Calculated properties

InGaN2 in P-4m2, #115, +5.4% shear strain between [110] and [001] by PET-OMat-S (machine-learned potential) → strain-induced change in total energy 12.99 meV/atom, shear stress 5.573 GPa
Hf2Zr4C3N3 in C2/m, +2.4% biaxial strain in the (100) plane, other dimensions held by PET-OMAD-S (machine-learned potential) → strain-induced change in total energy 23.33 meV/atom, direction-averaged in-plane stress σ_ip (positive for tension) 12.18 GPa
GeSi3 in Cm, #8, -1.5% uniaxial strain along [100] by Tersoff (force field) → volume 20 Å3/atom
Ho2SmMn2Si7 in Amm2, #38 by DFT-PBE → volume 17 Å3/atom
MgSc2GeO6 in P4/mmm by MACE-MPA-0 (machine-learned potential) → volume 11 Å3/atom
TiTa4NbC6 in Cm, #8, -3% uniaxial strain along [010] by DFT-PBE → volume 11 Å3/atom
CoFe in R-3m, #166, -0.75% uniaxial strain along [0001] by PET-OMat-S (machine-learned potential) → volume 11 Å3/atom [expt.: unstrained CoFe (Pm-3m): volume 11.66 Å³/atom (diffraction)]
CdZnCl4 in P2/m by PBE+D3(BJ) (remark: doubtful) → hole effective mass m_h* harmonically averaged over directions 1.344 mₑ
Ga2PAs in P3m1, #156 by DFT (LDA) → crystallographic density D_x 4.906 g/cm3, mean distance to the closest neighbouring atom 2.365 angstrom, lattice constant a 3.886 angstrom, cell length c 19.05 angstrom, Ga-site bond length averaged over the 4 nearest neighbours 2.380 angstrom
NaSb2 in Fd-3m, #227 by DFT-PBEsol → volume 30 Å3/atom
β-Mn2V2O7, -2.4% uniaxial strain along [010] by SCAN → max. atomic spin moment m_s 4.337 Bohr magnetons [expt.: unstrained Mn2V2O7 (alpha, triclinic, P-1): ordered moment 5.19 μB (single crystal, for Mn, 4 K, single-crystal neutron diffraction refinement)]
Na5LiS6 in Amm2, #38, -2.25% biaxial strain in the (001) plane by DFT-PBE → hole effective mass m_h* harmonically averaged over directions 0.947 mₑ, strain-induced change in total energy 3.899 meV/atom, direction-averaged in-plane stress σ_ip (positive for tension) -1.320 GPa